Computed values

At the PET-OMat-S (machine-learned potential) level, HfSnO4 (space group Cmmm) (+1% uniaxial strain along [001]) (remark: without LO-TO splitting) shows a highest-frequency Γ mode without LO–TO splitting of 734 cm⁻¹. Experiment gives TiCoSb (half-Heusler, F-43m) at ambient pressure a highest zone-centre phonon of 264 cm⁻¹ (300 K, Raman spectroscopy). At the MACE-MPA-0 (machine-learned potential) level, half-Heusler TiCoSb (external pressure of 6 GPa) (remark: without LO-TO splitting) shows a highest-frequency Γ mode without LO–TO splitting of 247 cm⁻¹. According to PBE, Hg4SeTe3 (space group R3m, #160) (remark: without LO-TO splitting) has a highest-frequency Γ mode without LO–TO splitting of 148 cm⁻¹. At the MACE-MPA-0 (machine-learned potential) level, TaNb3P4 (space group Imm2, #44) (remark: without LO-TO splitting) shows a highest-frequency Γ mode without LO–TO splitting of 254 cm⁻¹. Measurements on unstrained InSb (F-43m) find a highest zone-centre phonon of 179.5 cm⁻¹ (300 K, THz-TDS and far-FTIR reflectivity). At the r2SCAN level, wurtzite InSb (uniaxial strain ∥ [1-100]: +1.5%, transverse dimensions constant) (remark: without LO-TO splitting) shows a highest-frequency Γ mode without LO–TO splitting of 172 cm⁻¹. According to rev-vdW-DF2, MgHgS2 (space group R3m) (remark: without LO-TO splitting) has a highest-frequency Γ mode without LO–TO splitting of 345 cm⁻¹. When unstrained As2Te3 (alpha, monoclinic, C2/m) is measured, the highest zone-centre phonon is 200 cm⁻¹ (powder, 300 K, Raman spectroscopy). At the r2SCAN+rVV10 level, As2Te3 (space group C2/m, #12) (+1.6% [100] uniaxial strain) (remark: without LO-TO splitting) shows a highest-frequency Γ mode without LO–TO splitting of 204 cm⁻¹. According to RPBE, GeSi3O8 (space group Cmmm, #65) (remark: without LO-TO splitting) has a highest-frequency Γ mode without LO–TO splitting of 869 cm⁻¹. According to WC, InTe (space group Pnnm, #58) (remark: without LO-TO splitting) has a highest-frequency Γ mode without LO–TO splitting of 171 cm⁻¹. According to rev-vdW-DF2, PbSnI4 (space group R-3m, #166) (remark: without LO-TO splitting) has a highest-frequency Γ mode without LO–TO splitting of 141 cm⁻¹. At the PBE+D3(BJ) level, Cu4NH (space group P-43m) (remark: without LO-TO splitting) shows a highest-frequency Γ mode without LO–TO splitting of 1381 cm⁻¹. At the SevenNet-l3i5 (machine-learned potential) level, SrTl (space group Pm-3m, #221) (remark: without LO-TO splitting) shows a highest-frequency Γ mode without LO–TO splitting of 70 cm⁻¹. In the lab, Ga2S3 (Cc) shows a highest zone-centre phonon of 407 cm⁻¹ (powder, Raman scattering). At the r2SCAN level, alpha′-Ga2S3 (space group Cc, #9) (remark: without LO-TO splitting) shows a highest-frequency Γ mode without LO–TO splitting of 405 cm⁻¹. Experimentally, InN (F-43m) has a highest zone-centre phonon of 457 cm⁻¹ (film, Raman scattering). At the PBEsol level, rock-salt InN (space group Fm-3m) (remark: without LO-TO splitting) shows a highest-frequency Γ mode without LO–TO splitting of 274 cm⁻¹. At the PBEsol level, WMo7N8 (space group P-6m2, #187) (remark: without LO-TO splitting) shows a highest-frequency Γ mode without LO–TO splitting of 627 cm⁻¹. At the WC level, B2 PdIn (remark: without LO-TO splitting) shows a highest-frequency Γ mode without LO–TO splitting of 147 cm⁻¹. According to PBE+D3, Sb2Se2Te (space group R-3m, #166) (+1% (0001) biaxial strain) (remark: without LO-TO splitting) has a highest-frequency Γ mode without LO–TO splitting of 184 cm⁻¹. According to GFN1-xTB (tight binding), InGaN2 (space group P3m1, #156) (under biaxial strain of +2% in the (0001) plane, other dimensions fixed) (remark: without LO-TO splitting) has a highest-frequency Γ mode without LO–TO splitting of 444 cm⁻¹. At the GFN1-xTB (tight binding) level, Cu5Cl4Br (space group I4/mmm, #139) (remark: without LO-TO splitting) shows a highest-frequency Γ mode without LO–TO splitting of 247 cm⁻¹. At the AIREBO (force field) level, a 2D sheet of C (ε_biax = -1.2% in plane) (remark: without LO-TO splitting) shows a highest-frequency Γ mode without LO–TO splitting of 1875 cm⁻¹. According to PBE, AgBiO2 (space group R-3m, #166) (under biaxial strain of +1.5% in the (0001) plane, other dimensions fixed) (remark: without LO-TO splitting) has a highest-frequency Γ mode without LO–TO splitting of 503 cm⁻¹. Experimentally, unstrained NbP (non-centrosymmetric body-centred tetragonal (NbAs type), I41md) has a highest zone-centre phonon of 389.2 cm⁻¹ (single crystal, 300 K, polarized micro-Raman). According to PET-OMat-S (machine-learned potential), NbP (space group I41md, #109) (-1% (110) biaxial strain) (remark: without LO-TO splitting) has a highest-frequency Γ mode without LO–TO splitting of 385 cm⁻¹. At the PBE level, Na3SI (space group Pm-3m, #221) (Pm-3m starting model) (remark: without LO-TO splitting) shows a highest-frequency Γ mode without LO–TO splitting of 304 cm⁻¹. At the SevenNet-0+D3(BJ) (machine-learned potential) level, Ga4PSb3 (space group P-4m2) (on the lattice of In4PSb3) (remark: without LO-TO splitting) shows a highest-frequency Γ mode without LO–TO splitting of 236 cm⁻¹. At the PBE+D3(BJ) level, Ga4Te3S (space group P3m1, #156) (under biaxial strain of -3% in the (0001) plane, other dimensions fixed) (remark: without LO-TO splitting) shows a highest-frequency Γ mode without LO–TO splitting of 303 cm⁻¹. At the SevenNet-l3i5 (machine-learned potential) level, Ag2PdSnO4 (space group I-4m2, #119) (remark: without LO-TO splitting) shows a highest-frequency Γ mode without LO–TO splitting of 524 cm⁻¹. According to MACE-MPA-0 (machine-learned potential), MgIn2GeO6 (space group P-6m2, #187) (remark: without LO-TO splitting) has a highest-frequency Γ mode without LO–TO splitting of 731 cm⁻¹. At the PBEsol level, HfTiO4 (space group Pmc21) (+1.5% biaxial strain in the (100) plane, other dimensions held) (remark: without LO-TO splitting) shows a highest-frequency Γ mode without LO–TO splitting of 945 cm⁻¹. At the PBEsol level, Sn3Se2Te (space group I4/mmm, #139) (cell parameters taken from Pb3Se2Te) (remark: without LO-TO splitting) shows a highest-frequency Γ mode without LO–TO splitting of 100 cm⁻¹. According to LDA, GeBi3SbSe7 (space group P3m1) (remark: without LO-TO splitting) has a highest-frequency Γ mode without LO–TO splitting of 200 cm⁻¹. At the optB88-vdW level, Sc6TeSe5 (space group P3m1, #156) (remark: without LO-TO splitting) shows a highest-frequency Γ mode without LO–TO splitting of 284 cm⁻¹. At the PET-MAD-S 1.6 (machine-learned potential) level, ThCu2Si2 (space group P4/nmm, #129) (remark: without LO-TO splitting) shows a highest-frequency Γ mode without LO–TO splitting of 337 cm⁻¹.